First-principles data

r2SCAN run on ScZr2 in Cmcm finished: rigidity modulus = 44.6 GPa, Young's modulus = 113 GPa, Poisson's ratio = 0.27, D_calc = 5.31 g/cm³, inverse volume compressibility = 82.1 GPa, universal anisotropy index (5G_V/GR + KV/KR − 6) = 0.07
r2SCAN run on Fe4AuAl5 in P4/mmm finished: rigidity modulus = 80.1 GPa, Young's modulus = 198 GPa, Poisson's ratio = 0.23, D_calc = 7.10 g/cm³, inverse volume compressibility = 123 GPa, universal anisotropy index (5G_V/GR + KV/KR − 6) = 0.78
r2SCAN+rVV10 run on Mg2Ga2Se4S in P-3m1 finished: rigidity modulus = 23.1 GPa, Young's modulus = 58.4 GPa, Poisson's ratio = 0.26, D_calc = 4.40 g/cm³, inverse volume compressibility = 38.6 GPa, universal anisotropy index (5G_V/GR + KV/KR − 6) = 1.2
r2SCAN run on Mg2Pt2Zn3 in C2/m finished: rigidity modulus = 30.1 GPa, Young's modulus = 81.5 GPa, Poisson's ratio = 0.36, D_calc = 9.14 g/cm³, inverse volume compressibility = 88.8 GPa, universal anisotropy index (5G_V/GR + KV/KR − 6) = 1.2
r2SCAN run on Pd2AgSb in Fm-3m finished: rigidity modulus = 24.7 GPa, Young's modulus = 69.6 GPa, Poisson's ratio = 0.41, D_calc = 10.7 g/cm³, inverse volume compressibility = 129 GPa, universal anisotropy index (5G_V/GR + KV/KR − 6) = 4.2
r2SCAN run on LaGeS3 in P21/c finished: rigidity modulus = 22.9 GPa, Young's modulus = 59.2 GPa, Poisson's ratio = 0.29, D_calc = 4.24 g/cm³, inverse volume compressibility = 46.9 GPa, universal anisotropy index (5G_V/GR + KV/KR − 6) = 0.40
r2SCAN+rVV10 run on C7H6Cl2O3S in P-1 finished: rigidity modulus = 4.2 GPa, Young's modulus = 11.4 GPa, Poisson's ratio = 0.37, D_calc = 1.77 g/cm³, inverse volume compressibility = 13.6 GPa, universal anisotropy index (5G_V/GR + KV/KR − 6) = 5.2
r2SCAN+rVV10 run on Sn2Te3 in R-3m finished: rigidity modulus = 8.1 GPa, Young's modulus = 22.6 GPa, Poisson's ratio = 0.39, D_calc = 6.50 g/cm³, inverse volume compressibility = 32.2 GPa, universal anisotropy index (5G_V/GR + KV/KR − 6) = 3.3
r2SCAN run on Nb4Ru5In in P4/mmm finished: rigidity modulus = 38.2 GPa, Young's modulus = 108 GPa, Poisson's ratio = 0.42, D_calc = 10.3 g/cm³, inverse volume compressibility = 221 GPa, universal anisotropy index (5G_V/GR + KV/KR − 6) = 9.7
r2SCAN run on MnGa2Se4 in I-4 finished: rigidity modulus = 21.4 GPa, Young's modulus = 54.2 GPa, Poisson's ratio = 0.27, D_calc = 4.81 g/cm³, inverse volume compressibility = 38.8 GPa, universal anisotropy index (5G_V/GR + KV/KR − 6) = 0.96 [experiment: bulk modulus = 44 GPa (low-pressure tetragonal phase, high-pressure X-ray diffraction)]
r2SCAN run on CsLiFeS2 in Cmme finished: rigidity modulus = 20.3 GPa, Young's modulus = 50.0 GPa, Poisson's ratio = 0.23, D_calc = 3.69 g/cm³, inverse volume compressibility = 30.8 GPa, universal anisotropy index (5G_V/GR + KV/KR − 6) = 0.20
r2SCAN run on YPdCuSn in F-43m finished: rigidity modulus = 28.1 GPa, Young's modulus = 77.5 GPa, Poisson's ratio = 0.38, D_calc = 8.40 g/cm³, inverse volume compressibility = 108 GPa, universal anisotropy index (5G_V/GR + KV/KR − 6) = 0.56
r2SCAN run on Ta6S in P-1 finished: rigidity modulus = 79.9 GPa, Young's modulus = 212 GPa, Poisson's ratio = 0.33, D_calc = 15.2 g/cm³, inverse volume compressibility = 203 GPa, universal anisotropy index (5G_V/GR + KV/KR − 6) = 0.88 [experiment: Ta6S (C2/c): density = 15.21 g/cm³ (directly measured density)]
r2SCAN run on Nb2MoZn in P4/mmm finished: rigidity modulus = 78.4 GPa, Young's modulus = 206 GPa, Poisson's ratio = 0.31, D_calc = 8.79 g/cm³, inverse volume compressibility = 183 GPa, universal anisotropy index (5G_V/GR + KV/KR − 6) = 0.09
r2SCAN run on TiAsTe in Immm finished: rigidity modulus = 69.8 GPa, Young's modulus = 165 GPa, Poisson's ratio = 0.18, D_calc = 6.83 g/cm³, inverse volume compressibility = 86.6 GPa, universal anisotropy index (5G_V/GR + KV/KR − 6) = 0.25
r2SCAN run on La2Mg3Zn2 in C2/m finished: rigidity modulus = 18.5 GPa, Young's modulus = 48.6 GPa, Poisson's ratio = 0.32, D_calc = 4.50 g/cm³, inverse volume compressibility = 43.8 GPa, universal anisotropy index (5G_V/GR + KV/KR − 6) = 3.2